[SevenNet-0 (machine-learned potential)] CaYbMg4Bi4 (space group No. 12) (remark: without LO-TO splitting): maximum zone-center phonon frequency (no LO-TO splitting) = 219 cm-1
[DFT-LDA] SiC (silicon carbide) (space group No. 194): atomic volume = 8 Å³ per atom; vs experiment: SiC (R3m): volume = 10.36 Å³/atom (diffraction)